{"compound": "Ba₃Sr₃Ir₃Al₂Ga", "space_group": "Cm", "system": "uniaxially strained by +1.6% along [010]", "method": "DFT-PBEsol", "volume [Å³ per atom]": 33.6}
{"compound": "CsNaMgPb", "space_group": "Ama2", "method": "DFT-PBEsol", "volume [Å³ per atom]": 39.7}
{"compound": "Zr₂Ti₃Ge₄", "space_group": "P2₁/c", "system": "+2.4% isotropic strain within the (001) plane", "method": "PET-OMat-S (machine-learned potential)", "volume [Å³ per atom]": 17.9}
{"compound": "V₅IrSi₂", "space_group": "P4̄m2", "method": "PET-OMat-S (machine-learned potential)", "volume [Å³ per atom]": 13.0}
{"compound": "Ti₃Au₂In", "space_group": "P4/mmm", "system": "at a pressure of 8 GPa", "method": "DFT-PBEsol", "volume [Å³ per atom]": 16.2}
{"compound": "Ba₂Bi₂O₅", "space_group": "P2₁/c", "system": "uniaxially strained by +1.5% along [010]", "method": "SevenNet-0+D3(BJ) (machine-learned potential)", "volume [Å³ per atom]": 18.7}
{"compound": "PbAl₂ZrO₆", "space_group": "R32", "method": "r²SCAN+rVV10", "volume [Å³ per atom]": 10.4}
{"compound": "Ni₉ZnSn₂", "space_group": "P4/mmm", "method": "PET-OMat-S (machine-learned potential)", "volume [Å³ per atom]": 12.4}
{"compound": "P2O3", "space_group": "R3m", "method": "r²SCAN+rVV10", "volume [Å³ per atom]": 16.5, "observed": "P2O3 (P21/m): volume 16.60 Å³/atom (diffraction)"}
{"compound": "C₆H₈N₂Se₂", "space_group": "P2₁/c", "method": "r²SCAN+D4", "volume [Å³ per atom]": 11.4}
{"compound": "CaAsO3", "space_group": "R-3", "method": "DFT-r2SCAN", "volume [Å³ per atom]": 11.5}
{"compound": "Mn₃Au₄In", "space_group": "I4/mmm", "method": "DFT-PBEsol", "remark": "not the ground state", "volume [Å³ per atom]": 16.5}
{"compound": "Zr₄Ta₂SiC₄", "space_group": "C2/m", "method": "DFT-HSE06", "volume [Å³ per atom]": 14.5}
{"compound": "Ru₆CoCu", "space_group": "Pm3̄", "method": "DFT-r2SCAN", "volume [Å³ per atom]": 13.4}
{"compound": "Ga₂BPAs₂", "space_group": "Imm2", "system": "+2% isotropic strain within the (001) plane", "method": "r²SCAN+D3(BJ)", "volume [Å³ per atom]": 18.9}
{"compound": "RuNi₃Al₄", "space_group": "P4/mmm", "method": "rMS-RPBEl", "volume [Å³ per atom]": 12.3}
{"compound": "Ti₃IrPdIn₃", "space_group": "P6̄", "method": "DFT-PBEsol", "volume [Å³ per atom]": 17.5}
{"compound": "La3Rh2ZnGa2", "space_group": "Imm2", "method": "DFT-PBEsol", "volume [Å³ per atom]": 22.2}
{"compound": "Cd2Ge2PAs3", "space_group": "C2", "method": "DFT-r2SCAN", "volume [Å³ per atom]": 24.6}
{"compound": "C₁₄H₁₀N₄", "space_group": "P1̄", "method": "rVV10", "volume [Å³ per atom]": 9.4, "observed": "volume 9.92 Å³/atom (296 K, diffraction)"}
{"compound": "carbonyl sulfide (COS)", "space_group": "R3m", "system": "at a pressure of 2 GPa", "method": "DFT (LDA)", "volume [Å³ per atom]": 15.8}
{"compound": "Mo₂NbW₈", "space_group": "C2/m", "system": "at a pressure of 6 GPa", "method": "PET-OMat-S (machine-learned potential)", "volume [Å³ per atom]": 15.9}
{"compound": "Sc₂Cu₂Sn", "space_group": "P4/mbm", "method": "LAK", "volume [Å³ per atom]": 18.6}
{"compound": "ordered Mg₀.₈Zn₀.₂Se₀.₂Te₀.₈", "space_group": "Cm", "system": "+2.25% isotropic strain within the (001) plane", "method": "SevenNet-l3i5+D3(BJ) (machine-learned potential)", "volume [Å³ per atom]": 31.1}
{"compound": "ZrRhGa", "space_group": "P6̄m2", "method": "vdW-DF-C09", "volume [Å³ per atom]": 16.6}
{"compound": "LiCuN", "space_group": "Pmn2₁", "method": "SevenNet-0 (machine-learned potential)", "remark": "doubtful: it relaxed to a cell whose proportions differ from the given one's by over 8%", "volume [Å³ per atom]": 10.9}
{"compound": "ordered Al₀.₅Ga₀.₅N", "space_group": "P3̄m1", "method": "DFT-PBEsol", "volume [Å³ per atom]": 8.8}
{"compound": "SnPt3Se8", "space_group": "P-3m1", "method": "r²SCAN+D3(BJ)", "volume [Å³ per atom]": 22.3}
{"compound": "La₂YIn₃Se₆", "space_group": "C2/m", "method": "SevenNet-0 (machine-learned potential)", "volume [Å³ per atom]": 30.7}
{"compound": "In₂BNP₂", "space_group": "Cm", "method": "SevenNet-l3i5 (machine-learned potential)", "volume [Å³ per atom]": 17.2}
{"compound": "Cu2HgSiSSe3", "space_group": "Cm", "method": "DFT-r2SCAN", "volume [Å³ per atom]": 21.7}
{"compound": "MgTiFe₄", "space_group": "F4̄3m", "system": "uniaxially strained by -0.5% along [111]", "method": "r²SCAN+rVV10", "remark": "doubtful", "volume [Å³ per atom]": 13.4}